{"compound": "2H-SnS2", "space_group": "P-3m1, #164", "method": "DFT-LDA", "mean atomic volume [A^3/atom]": 21.4}
{"compound": "ScSbSe2Te", "space_group": "R3m, #160", "method": "DFT-LDA", "lowest zone-center optical phonon frequency (negative if imaginary) [cm-1]": 61.19}
{"compound": "BiSb3S2Te4", "space_group": "Cm, #8", "system": "uniaxially strained by -0.8% along [100]", "method": "PBE+D3(BJ)", "longest Bi–neighbour distance in the first coordination sphere [Å]": 3.212, "average Poisson strain [%]": 0.230}
{"compound": "Ge7Si", "space_group": "P3m1", "method": "DFT (PBE)", "cell length a [Å]": 4.036, "unit cell dimension c [Å]": 13.24, "mass density [g cm⁻³]": 4.770, "mean nearest-neighbour (NN) spacing [Å]": 2.461}
{"compound": "Ti2N2O", "space_group": "Cmc21, #36", "method": "DFT (PBEsol)", "lowest zone-center optical phonon frequency (negative if imaginary) [cm-1]": 106.8, "ε_∞ (isotropic average)": 6.026, "orientationally averaged refractive index in the long-wavelength limit": 2.455}
{"compound": "Hf3SnO8", "space_group": "P3m1, #156", "method": "SCAN", "CBM effective mass [m_0]": 1.00}
{"compound": "ReWS2Se2", "system": "two-dimensional structure", "method": "DFT (r2SCAN)", "calculated band gap [eV]": 0.00}
{"compound": "rock salt ScP", "space_group": "Fm-3m, #225", "method": "DFT (PBE)", "DOS near E_F (about ±0.2 eV) [states/eV per atom]": 0.128, "Voigt–Reuss–Hill shear modulus [GPa]": 64.02, "aggregate Young's modulus Y (VRH) [GPa]": 157.6, "c11 [GPa]": 219.4, "c12 [GPa]": 36.75, "c44 [GPa]": 50.31}
{"compound": "MoSeTe", "system": "sheet", "method": "hybrid DFT (HSE06)", "remark": "doubtful: the step to a band edge, which was taken from another method's bands, may not hold here", "E_vac − E_VBM [eV]": 4.32}
{"compound": "GaCoNa2O4", "space_group": "P-3m1, #164", "method": "DFT (PBE)", "CBM effective mass [m_0]": 1.86}
{"compound": "ZnSn3O4", "space_group": "P4mm, #99", "method": "PBE+D3(BJ)", "hole effective mass (harmonic mean over directions) [m_0]": 0.505}
{"compound": "collapsed tetragonal Fe2CaAs2", "system": "(110) biaxial strain, ε = -2.4%", "method": "DFT (PBEsol)", "cell length a [Å]": 3.917, "unit cell dimension c [Å]": 9.949, "mass density [g cm⁻³]": 6.568, "mean nearest-neighbour (NN) spacing [Å]": 2.421, "minimum distance from As to its nearest neighbors [Å]": 2.269, "longest As–neighbour distance in the first coordination sphere [Å]": 2.269, "observed": "unstrained Fe2CaAs2 (tetragonal ThCr2Si2-type, I4/mmm): a = 3.887, c = 11.758 Å (300 K, diffraction)"}